Ti3MoC2N2 (space group Cmmm)
functional: GFN1-xTB (tight binding)
Hill-averaged shear modulus GH: 111.4 GPa
polycrystalline Young's modulus (Hill): 287.2 GPa
Voigt-Reuss-Hill Poisson ratio ν_VRH: 0.289
longitudinal wave velocity of the polycrystalline aggregate: 7.697 km s⁻¹
vt (polycrystal): 4.191 km s⁻¹
Debye temperature from elastic constants: 656.2 K

W2SeS2Te (space group P1)
functional: HSE06+D3(BJ)
E_form: -0.67 eV/atom

Al2 Ba1 Ga2 O8 Sr1 (space group #147)
functional: DD-RSH-CAM
calculated bandgap: 7.50 eV

Ga1 Pd1 Ru1 Zr1 (space group #119)
functional: GGA-PBEsol
bulk resistivity at room temperature: 16.5 micro-ohm cm

Al4 As2 P1 Sb1 (space group #82)
functional: PET-OMAD-S+D3(BJ) (machine-learned potential)
volume: 23.0 Å3/atom

P2 Ru2 Y1 (space group #69)
functional: GGA-PBEsol
density of states within about 0.4 eV of the Fermi energy: 0.381 states/eV per atom
highest phonon frequency at q = 0 for the cell used in the calculation: 435.6 cm^-1

MgAu4Sn (space group F-43m)
functional: r²SCAN
density of states within about 0.4 eV of the Fermi energy: 0.330 states/eV per atom
highest phonon frequency at q = 0 for the cell used in the calculation: 217.0 cm^-1

ordered Hf0.125Ti0.125Zr0.75 (space group #65)
functional: GGA-PBEsol
ρ: 7.553 g/cm³
average nearest-neighbor distance: 2.946 Å
lattice parameter a: 6.994 Å
cell parameter along the b axis: 9.990 Å
c: 4.869 Å
average Zr-site bond length (first coordination sphere): 3.130 Å

Cu3 W1 (space group #25)
functional: GGA-PBEsol
density of states within about 0.2 eV of the Fermi energy: 0.571 states/eV per atom
average vF: 3.337 10⁵ m/s
free-carrier plasma energy averaged over all directions: 4.605 eV
orientationally averaged ρλ figure of merit: 12.38 10⁻¹⁶ Ω m²

B5PAs3Sb (space group R3m)
functional: r²SCAN
conduction-band effective mass: 0.31 mₑ

Cr5 Pb1 (space group #65)
functional: r²SCAN
remark: doubtful: it relaxed to a cell whose proportions differ from the given one's by over 8%
magnetization M: 0.57 μ_B/atom

O4 Pb1 Sr3 (space group #38), +4.5% equibiaxial strain in (100), other strain components zero
functional: HSE
calculated bandgap: 2.95 eV

Mg4 Na1 Sb3 (space group #123), external pressure of 2 GPa
functional: HISS+SOC
remark: without LO-TO splitting
highest-frequency Γ mode without LO–TO splitting: 295 cm^-1

In1 Lu2 (space group #194), lattice fixed to that of Y2In
functional: HSE
density of states within about 0.2 eV of the Fermi energy: 0.742 states/eV per atom

GaAlSb2 (space group Pmm2)
functional: GGA-PBEsol
harmonic mean of the directional hole effective masses: 0.097 mₑ
Hill-averaged shear modulus GH: 30.23 GPa
polycrystalline Young's modulus (Hill): 76.17 GPa
Voigt-Reuss-Hill Poisson ratio ν_VRH: 0.260
empirical Vickers hardness estimate: 4.564 GPa
experiment: Al0.5Ga0.5Sb (alloy, F-43m): Knoop hardness 335 kgf/mm² (polycrystal)

Bi3 Mn6 S2 Se1 (space group #12)
functional: r²SCAN
E_form: -0.43 eV/atom

alpha-Co (space group #194)
functional: WC
density of states within about 0.4 eV of the Fermi energy: 1.028 states/eV per atom
spin polarization near the Fermi level: -38.88 %
highest spin moment of any atom: 1.624 Bohr magnetons
experiment: ordered moment 1.71 μB (powder, for Co)

Ge4 S1 Se1 Te2 (space group #160), external pressure of 3 GPa
functional: SevenNet-l3i5 (machine-learned potential)
remark: without LO-TO splitting
highest-frequency Γ mode without LO–TO splitting: 236 cm^-1

As2 Cl2 O6 Ti1 (space group #147)
functional: SevenNet-0+D3(BJ) (machine-learned potential)
Hill-averaged shear modulus GH: 12.55 GPa
polycrystalline Young's modulus (Hill): 28.62 GPa
C11: 51.27 GPa
C12: 1.12 GPa
C13: 5.03 GPa
C33: 13.66 GPa

anatase TiO2, applied [001]–[100] shear of +4.5%
functional: GFN1-xTB (tight binding)
E_strain: 2.744 meV per atom
shear stress τ: 2.034 GPa

Ga2 Ge3 La4 Si3 (space group #5)
functional: HSE
E_form: -0.78 eV/atom

Ag1 Cu1 Sc2 Se4 (space group #8), external pressure of 1.5 GPa
functional: r²SCAN
longest center-to-vertex distance in the Se coordination polyhedron: 2.799 Å
relative change in volume ΔV/V0: -2.610 %

Al3 Pd5 (space group #65)
functional: r²SCAN
volume: 14.3 Å3/atom

Ni1 Ti2 V1 (space group #123)
functional: r²SCAN
ρ: 6.047 g/cm³
average nearest-neighbor distance: 2.628 Å
lattice parameter a: 3.022 Å
c: 6.175 Å
⟨dNN⟩ (V site, 14-fold coordination): 2.820 Å

Al2 Cu2 Pt1 (space group #8)
functional: EAM (force field)
remark: without LO-TO splitting
highest-frequency Γ mode without LO–TO splitting: 309 cm^-1

MgZn2Te3 (space group Cmc21)
functional: r2SCAN+D3(BJ)
remark: doubtful: it includes the strain energy of another functional's geometry
E_form: -0.68 eV/atom

Ag1 As1 Li2 S4 (space group #121)
functional: GGA-PBEsol
harmonic mean of the directional hole effective masses: 1.327 mₑ
Hill-averaged shear modulus GH: 13.74 GPa
polycrystalline Young's modulus (Hill): 37.13 GPa
C11: 58.65 GPa
C12: 41.95 GPa

Sr2Mg2SiGe (space group Pmc21)
functional: mBJ
calculated bandgap: 0.31 eV

lautite (CuAsS) (space group Pnma)
functional: GGA-PBEsol
Debye temperature from elastic constants: 313.8 K

B3 Ca5 F1 O9 (space group #8), uniaxially strained by +0.75% along [010]
functional: HSE
calculated bandgap: 6.05 eV

Ge1 O2 (space group #61)
functional: PET-MAD-S 1.6 (machine-learned potential)
volume: 9.7 Å3/atom
experiment: Ge1 O2 (P42/mnm): volume 9.26 Å³/atom (diffraction)

Heusler HfCo2Ga, -3% uniaxial deformation along [111], cell otherwise fixed
functional: r²SCAN
lowest optical-branch frequency at the BZ center (negative for an imaginary mode): 196.2 cm^-1